Task: estimate the PET-OMat-S (machine-learned potential) result for CaF2-type cobalt disilicide.
Answer: vL (polycrystal) 7.572 km s⁻¹, transverse elastic wave velocity in the polycrystal 4.015 km s⁻¹ and elastic-constant Debye temperature TD 570.9 K
In experiments on it, the Debye temperature is 510 K.

Q: What does GGA-PBE give for Ta2WGe6 [C222, #21] (lattice fixed to that of V2WGe6)?
A: The density of electronic states g(E) within roughly 0.2 eV on either side of the Fermi level is 0.284 states/eV per atom.

Task: estimate the GGA-PBE result for Ti6CoAs4 [C2/m].
Answer: lattice parameter a 14.41 Å, unit-cell parameter b 3.560 Å, unit-cell edge length c 13.79 Å and lattice parameter β (conventional cell) 102.9 °

Task: estimate the SevenNet-0 (machine-learned potential) result for Ba2RuSnO6 [P4/mmm] (remark: not the ground state).
Answer: formation energy -1.99 eV per atom

Q: What does GGA-PBE give for Cu6InSn [P4/mmm] (+0.5% biaxial strain in the (001) plane)?
A: The strain perpendicular to the (001) plane is -0.478 %.

Task: estimate the HSE06@PBE result for InAl2As3 [P3m1, #156] (lattice fixed to that of InAl2P3).
Answer: calculated energy band gap 1.52 eV

Q: What does PET-MAD-S 1.6+D3(BJ) (machine-learned potential) give for γ-GaSe [R3m] (+2% biaxial strain in the (0001) plane) (remark: without LO-TO splitting)?
A: The highest optical phonon frequency at Γ is 298 cm-1.
In experiments on unstrained GaSe (γ, R3m), the highest zone-centre phonon is 307.4 cm⁻¹ (single crystal, 298 K, A1 mode, Raman scattering).

Task: estimate the GGA-PBEsol result for CaAl2C2 [P2/m].
Answer: density of electronic states g(E) within roughly 0.2 eV on either side of the Fermi level 0.264 states/eV per atom

Task: estimate the GGA-PBEsol result for Ba3HfTi2O9 [Amm2].
Answer: electron effective mass m* 0.80 m₀

Task: estimate the WC result for Hf3TiO8 [P-4m2].
Answer: calculated min. direct gap 2.373 eV

Task: estimate the r²SCAN result for MnSiN2 [Pna21].
Answer: calculated min. direct gap 2.729 eV

Q: What does r²SCAN give for a sheet of BiSbSe3 (strained +1% along both in-plane axes)?
A: The elastic strain energy is 1.577 meV per atom and the average in-plane stress σ2D (+ tensile, − compressive) is 0.889 N/m.

Q: What does GGA-PBE give for ordered TiSi0.5Ge0.5 [Pmmm, #47] ((001) biaxial strain, ε = +2%) (remark: doubtful)?
A: The elastic strain energy is 7.881 meV per atom.

Task: estimate the PET-OMat-S (machine-learned potential) result for AuCdSi8 [Cmmm, #65] (remark: doubtful: it relaxed to a cell whose proportions differ from the given one's by over 8%).
Answer: atomic volume 18.4 A^3/atom

Task: estimate the PET-OMAD-S (machine-learned potential) result for HfSiC2 [R3m, #160] (remark: doubtful: the cell is unstable against strain in DFT).
Answer: K0 166 GPa

Task: estimate the r²SCAN result for Hf3SnO8 [I2_12_12_1, #24].
Answer: atomic volume 13.8 A^3/atom

Q: What does PET-OMat-S (machine-learned potential) give for nickel monosilicide [Pmmn, #59] (uniaxial strain ∥ [010]: +1.2%)?
A: The lowest zone-center optical phonon frequency (negative if imaginary) is 182.0 cm-1.

Q: What does GGA-PBEsol give for As2FeAlS6 [R3m, #160]?
A: The density of electronic states g(E) within roughly 0.2 eV on either side of the Fermi level is 0.424 states/eV per atom, the degree of spin polarisation around EF is -46.84 % and the maximum spin magnetic moment on a single atom is 2.058 μB.

Q: What does Stillinger-Weber (force field) give for a sheet of tungsten disulfide (remark: without LO-TO splitting)?
A: The highest optical phonon frequency at Γ is 486 cm-1.

Q: What does GGA-PBEsol give for cubic scandium oxide?
A: The density is 3.907 g/cm3.
In experiments on it, the density is 3.864 g/cm³ (cubic, 298 K).

Task: estimate the r²SCAN result for monoclinic hafnium oxide.
Answer: calculated min. direct gap 4.622 eV
Experimentally, it has a smallest direct gap of 5.61 eV (monoclinic, powder, 300 K, diffuse reflectance).

Q: What does r²SCAN give for InZnSiN3 [Cc, #9] ((001)-plane biaxial strain: +2.4%, cell clamped out of plane) (remark: doubtful)?
A: The hole effective mass (harmonic mean over directions) is 0.823 m₀.

Task: estimate the HSE06+D3(BJ)-ATM result for GaCdInO4 [R3m, #160] (at a pressure of 7.5 GPa).
Answer: calculated min. direct gap 2.414 eV

Q: What does PBE+D3(BJ) give for ordered ZnS0.625Se0.375 [P3m1, #156]?
A: The formation energy is -0.77 eV per atom.

Task: estimate the PET-MAD-S 1.6+D3(BJ) (machine-learned potential) result for aluminum chloride [C2/m, #12].
Answer: atomic volume 22.1 A^3/atom
As measured, it has a volume of 22.09 Å³/atom (diffraction).

Task: estimate the r²SCAN result for Ruddlesden-Popper Sr2TiO4 [I4/mmm].
Answer: atomic volume 13.7 A^3/atom
Measurements on it find a volume of 13.58 Å³/atom (diffraction).

Q: What does LDA give for Zr3Ti3In2C2 [P4mm, #99]?
A: The atomic volume is 16.4 A^3/atom.

Task: estimate the AM05 result for ordered Hg0.5Zn0.5Te [R3m, #160].
Answer: lowest zone-center optical phonon frequency (negative if imaginary) 33.65 cm-1

Task: estimate the SCAN result for cubic perovskite cesium calcium chloride [Pm-3m, #221].
Answer: calculated min. direct gap 6.395 eV

Task: estimate the GGA-PBEsol result for RbInClBr [P4mm, #99].
Answer: formation energy -1.29 eV per atom

Task: estimate the PET-OMat-S (machine-learned potential) result for PtNi2IrGe2Si2 [Pm, #6].
Answer: K0 160 GPa

Q: What does r²SCAN give for a sheet of LiInCl4?
A: The IP is 8.43 eV.